{"formula": "ordered CdTe0.75Se0.25", "sg": "Pmm2, no. 25", "xc": "hybrid DFT (HSE06)", "theoretical minimum direct band gap [eV]": 1.39, "theoretical E_gap with SO coupling [eV]": 1.15}
{"formula": "Ba2Ti3Ta4O18", "sg": "P21/c", "xc": "hybrid DFT (HSE06)", "theoretical minimum direct band gap [eV]": 4.63}
{"formula": "Al4Ga2O9", "sg": "C2/m, no. 12", "xc": "hybrid DFT (HSE06)", "theoretical minimum direct band gap [eV]": 5.63}
{"formula": "BiGaTeO6", "sg": "P312", "experimental value": "band gap = 3.49 eV (298 K, UV-vis diffuse reflectance)", "xc": "hybrid DFT (HSE06)", "theoretical minimum direct band gap [eV]": 3.74, "theoretical E_gap with SO coupling [eV]": 2.99}
{"formula": "Mo5Tl4O17", "sg": "P-1, no. 2", "xc": "hybrid DFT (HSE06)", "theoretical minimum direct band gap [eV]": 3.31, "theoretical E_gap with SO coupling [eV]": 3.24}
{"formula": "andalusite-type Al2GeO5", "xc": "hybrid DFT (HSE06)", "theoretical minimum direct band gap [eV]": 5.74, "ρ_calc [g/cm3]": 3.80, "decomposition energy ΔE_d (compound minus competing phases) [meV/atom]": 9}
{"formula": "La2BaO4", "sg": "Fd-3m, no. 227", "xc": "hybrid DFT (HSE06)", "theoretical minimum direct band gap [eV]": 4.87}
{"formula": "Ga4HgAs4Se", "sg": "R3m, no. 160", "xc": "hybrid DFT (HSE06)", "theoretical minimum direct band gap [eV]": 0.99, "theoretical E_gap with SO coupling [eV]": 0.86}
{"formula": "Cd4SiS6", "sg": "Cc", "experimental value": "band gap = 2.75 eV (monoclinic), density = 4.446 g/cm³ (monoclinic, calculated from lattice parameters)", "xc": "hybrid DFT (HSE06)", "theoretical minimum direct band gap [eV]": 2.56, "theoretical E_gap with SO coupling [eV]": 2.55, "ρ_calc [g/cm3]": 4.27, "decomposition energy ΔE_d (compound minus competing phases) [meV/atom]": 5}
{"formula": "LiSbTeO6", "sg": "R3, no. 146", "xc": "hybrid DFT (HSE06)", "theoretical minimum direct band gap [eV]": 3.24, "theoretical E_gap with SO coupling [eV]": 3.22}
{"formula": "pyrite-type ZnSe2", "xc": "hybrid DFT (HSE06)", "theoretical minimum direct band gap [eV]": 1.93}
{"formula": "NbLiO2", "sg": "P6_3/mmc, no. 194", "xc": "hybrid DFT (HSE06)", "theoretical minimum direct band gap [eV]": 2.44, "ρ_calc [g/cm3]": 5.81, "decomposition energy ΔE_d (compound minus competing phases) [meV/atom]": -118}
{"formula": "ordered ZnSe0.25S0.75", "sg": "R3m, no. 160", "xc": "hybrid DFT (HSE06)", "theoretical minimum direct band gap [eV]": 2.72, "theoretical E_gap with SO coupling [eV]": 2.60}
{"formula": "NbRbN2", "sg": "Pbca, no. 61", "xc": "hybrid DFT (HSE06)", "theoretical minimum direct band gap [eV]": 3.01, "theoretical E_gap with SO coupling [eV]": 2.97}
{"formula": "BaSrInNbO6", "sg": "F-43m", "xc": "hybrid DFT (HSE06)", "theoretical minimum direct band gap [eV]": 5.32, "theoretical E_gap with SO coupling [eV]": 5.25, "ρ_calc [g/cm3]": 6.31, "decomposition energy ΔE_d (compound minus competing phases) [meV/atom]": 22}
{"formula": "Pb3BaO4", "sg": "P-62c, no. 190", "xc": "hybrid DFT (HSE06)", "theoretical minimum direct band gap [eV]": 2.91}
{"formula": "SnMgLi2S4", "sg": "Pmn2_1, no. 31", "xc": "hybrid DFT (HSE06)", "theoretical minimum direct band gap [eV]": 3.46, "theoretical E_gap with SO coupling [eV]": 3.44}
{"formula": "BeMgSi2P4", "sg": "I-42m, no. 121", "xc": "r2SCAN+rVV10", "theoretical minimum direct band gap [eV]": 0.98}
{"formula": "Ga2Ca3O6", "sg": "I4/mmm, no. 139", "xc": "hybrid DFT (HSE06)", "theoretical minimum direct band gap [eV]": 4.17}
{"formula": "Au2SrSiSe4", "sg": "I222, no. 23", "xc": "hybrid DFT (HSE06)", "theoretical minimum direct band gap [eV]": 1.73, "theoretical E_gap with SO coupling [eV]": 1.30}
{"formula": "CdAg2SiTe2Se2", "sg": "C2, no. 5", "xc": "HSE06+D3", "theoretical minimum direct band gap [eV]": 1.44, "theoretical E_gap with SO coupling [eV]": 1.28, "ρ_calc [g/cm3]": 5.90, "decomposition energy ΔE_d (compound minus competing phases) [meV/atom]": 65}
{"formula": "ordered Mg0.75Cd0.25Se", "sg": "C2/m, no. 12", "xc": "r2SCAN+rVV10", "theoretical minimum direct band gap [eV]": 1.69}
{"formula": "Au2SrBa4O8", "sg": "I4/mmm, no. 139", "xc": "hybrid DFT (HSE06)", "theoretical minimum direct band gap [eV]": 2.79}
{"formula": "Ga2NiSe4", "sg": "P-3m1, no. 164", "xc": "hybrid DFT (HSE06)", "theoretical minimum direct band gap [eV]": 1.69}